{"compound": "double perovskite Ba2YBiO6", "space_group": "No. 225", "method": "HSE06", "V/N [A^3/atom]": 15.8, "lab value": "volume 15.73 Å³/atom (diffraction)"}
{"compound": "Co3N (tricobalt nitride)", "space_group": "No. 182", "method": "r2SCAN", "V/N [A^3/atom]": 9.7}
{"compound": "Ti4PtAuC3", "space_group": "No. 11", "method": "r2SCAN", "V/N [A^3/atom]": 12.4}
{"compound": "ScNb3C3", "space_group": "No. 214", "method": "r2SCAN", "V/N [A^3/atom]": 13.0}
{"compound": "Ba8Sb2Te2S3", "space_group": "C2/m", "method": "r²SCAN+rVV10", "V/N [A^3/atom]": 40.7}
{"compound": "alpha-LiAlSiO4", "space_group": "No. 146", "method": "r2SCAN", "V/N [A^3/atom]": 11.2, "lab value": "volume 11.38 Å³/atom (diffraction)"}
{"compound": "La6Zn4O13", "space_group": "Ima2", "method": "r²SCAN+U", "V/N [A^3/atom]": 14.0}
{"compound": "Cd3SiO4F2", "space_group": "No. 11", "method": "HSE06", "V/N [A^3/atom]": 13.6}
{"compound": "Gd3InS6", "space_group": "No. 58", "method": "r2SCAN", "V/N [A^3/atom]": 21.9}
{"compound": "Hg5Cd5Te2S8", "space_group": "C2", "method": "r²SCAN+rVV10", "V/N [A^3/atom]": 26.9}
{"compound": "α-samarium molybdate", "method": "HSE06", "V/N [A^3/atom]": 14.2}
{"compound": "Ta4Co8Ga3Al", "space_group": "P4/mmm", "method": "r2SCAN", "V/N [A^3/atom]": 12.9}
{"compound": "Cs2Cd6S7", "space_group": "No. 113", "method": "r²SCAN+rVV10", "V/N [A^3/atom]": 26.8}
{"compound": "SrPbSIF", "space_group": "No. 129", "method": "optB86b-vdW", "V/N [A^3/atom]": 28.2}
{"compound": "Hf21TlGe2C14Sb12", "space_group": "No. 148", "method": "r2SCAN", "V/N [A^3/atom]": 20.5}
{"compound": "GeB3O6", "space_group": "No. 14", "method": "r2SCAN", "V/N [A^3/atom]": 13.5}
{"compound": "MgHfSe3", "space_group": "No. 182", "method": "r2SCAN", "V/N [A^3/atom]": 23.2}
{"compound": "Ti3C", "space_group": "No. 166", "method": "PBEsol", "V/N [A^3/atom]": 13.9}
{"compound": "CsNb14P7S14", "space_group": "No. 174", "method": "r²SCAN+rVV10", "V/N [A^3/atom]": 22.8}
{"compound": "BaZn2(AsO4)2", "space_group": "No. 148", "method": "r2SCAN", "V/N [A^3/atom]": 13.1, "lab value": "BaZn2(AsO4)2 (P21/c): volume 15.90 Å³/atom (diffraction)"}
{"compound": "Zn(OH)F (zinc hydroxyfluoride)", "space_group": "No. 62", "method": "HSE06", "V/N [A^3/atom]": 9.4, "lab value": "volume 9.38 Å³/atom (diffraction)"}
{"compound": "Ba2CaTe3", "space_group": "P-3m1", "method": "r²SCAN+rVV10", "V/N [A^3/atom]": 39.2}
{"compound": "Pd2Zn11", "space_group": "I-43m", "method": "r2SCAN", "V/N [A^3/atom]": 14.1}
{"compound": "BaCN2", "space_group": "I4/mcm", "method": "r2SCAN", "V/N [A^3/atom]": 16.3}